Calculated properties

Crystal  Space group  Case  Method  Result  measured
trigonal Cs2Ce(PO4)2  P-3m1  compare: mixture  RPBE  GGA-RPBE atomic volume 22.01 Å³/atom; formation energy computed using the RPBE functional -2.451 eV atom⁻¹  -
cubic CsZnF3  Pm-3m  compare: structure  RPBE  GGA-RPBE atomic volume 16.83 Å³/atom; formation energy computed using the RPBE functional -2.339 eV atom⁻¹  -
orthorhombic Li2BeO2  Iba2  compare: structure  RPBE  GGA-RPBE atomic volume 8.19 Å³/atom; formation energy computed using the RPBE functional -2.047 eV atom⁻¹  -
η-phase (Nb3Ni2Si)  -  compare: mixture  RPBE  GGA-RPBE atomic volume 14.94 Å³/atom; formation energy computed using the RPBE functional -0.394 eV atom⁻¹  -
tetragonal ZrSiSb  P4/nmm  compare: mixture  RPBE  GGA-RPBE atomic volume 20.86 Å³/atom; formation energy computed using the RPBE functional -0.561 eV atom⁻¹  -
tetragonal CsCo2As2  I4/mmm  compare: mixture  RPBE  GGA-RPBE atomic volume 23.08 Å³/atom; formation energy computed using the RPBE functional -0.314 eV atom⁻¹  -
tetragonal Ta5WTe2  P4mm  compare: mixture  RPBE  GGA-RPBE atomic volume 23.42 Å³/atom; formation energy computed using the RPBE functional -0.138 eV atom⁻¹  -
CeNi9Si4  I4/mcm  compare: elements  RPBE  GGA-RPBE atomic volume 12.79 Å³/atom; formation energy computed using the RPBE functional -0.559 eV atom⁻¹; highest RPBE on-site magnetic moment 0.00 Bohr magnetons  volume = 12.59 Å³/atom (diffraction)
HfCo3B2  P6/mmm  compare: mixture  RPBE  GGA-RPBE atomic volume 10.45 Å³/atom; formation energy computed using the RPBE functional -0.543 eV atom⁻¹  volume = 10.27 Å³/atom (diffraction)
cubic IrSbTe  P213  compare: elements  RPBE  GGA-RPBE atomic volume 23.12 Å³/atom; formation energy computed using the RPBE functional -0.355 eV atom⁻¹  -
hexagonal ScPtSi  P-62m  compare: structure  RPBE  GGA-RPBE atomic volume 16.76 Å³/atom; formation energy computed using the RPBE functional -1.115 eV atom⁻¹  -
orthorhombic Ti2MoSi6  C222  compare: mixture  RPBE  GGA-RPBE atomic volume 14.15 Å³/atom; formation energy computed using the RPBE functional -0.504 eV atom⁻¹  -
monoclinic ordered Na0.5Li0.5N3  C2/m  compare: mixture  RPBE  GGA-RPBE atomic volume 14.47 Å³/atom; formation energy computed using the RPBE functional 0.027 eV atom⁻¹  -
rock-salt LaSb  Fm-3m  compare: elements  RPBE  GGA-RPBE atomic volume 36.13 Å³/atom; formation energy computed using the RPBE functional -1.285 eV atom⁻¹  volume = 34.35 Å³/atom (diffraction), formation enthalpy = -261.1 kJ/mol (300 K, direct-reaction isoperibol calorimetry)
hexagonal LaNiSb  P63/mmc  compare: mixture  RPBE  GGA-RPBE atomic volume 24.63 Å³/atom; formation energy computed using the RPBE functional -0.871 eV atom⁻¹  -
orthorhombic La2Rh3Ge5  Ibam  compare: mixture  RPBE  GGA-RPBE atomic volume 19.59 Å³/atom; formation energy computed using the RPBE functional -0.813 eV atom⁻¹  -
tetragonal MgBe4S5  I-4  compare: mixture  RPBE  GGA-RPBE atomic volume 16.40 Å³/atom; formation energy computed using the RPBE functional -1.037 eV atom⁻¹  -
L12 YPt3  Pm-3m  compare: elements  RPBE  GGA-RPBE atomic volume 17.90 Å³/atom; formation energy computed using the RPBE functional -0.973 eV atom⁻¹  volume = 16.93 Å³/atom (diffraction), formation enthalpy = -348 kJ/mol (give or take 0.021, by direct synthesis calorimetry)
YNi2Ge2  I4/mmm  compare: unasked  RPBE  GGA-RPBE atomic volume 16.71 Å³/atom; formation energy computed using the RPBE functional -0.665 eV atom⁻¹  -
tetragonal NaCu3S2  P-42m  compare: mixture  RPBE  GGA-RPBE atomic volume 23.44 Å³/atom; formation energy computed using the RPBE functional -0.413 eV atom⁻¹  -
K4CrSe2Cl3  R-3m  compare: mixture  RPBE  GGA-RPBE atomic volume 29.85 Å³/atom; formation energy computed using the RPBE functional -1.427 eV atom⁻¹; highest RPBE on-site magnetic moment 3.19 Bohr magnetons  -
tetragonal LaZnSb  P4/nmm  compare: mixture  RPBE  GGA-RPBE atomic volume 27.38 Å³/atom; formation energy computed using the RPBE functional -0.595 eV atom⁻¹  -
hexagonal YTiB4  P6/mmm  compare: mixture  RPBE  GGA-RPBE atomic volume 10.36 Å³/atom; formation energy computed using the RPBE functional -0.773 eV atom⁻¹  -
monoclinic CuNiO(PO4)  C2/m  compare: mixture  RPBE  GGA-RPBE atomic volume 12.17 Å³/atom; formation energy computed using the RPBE functional -1.157 eV atom⁻¹; highest RPBE on-site magnetic moment 0.86 Bohr magnetons  -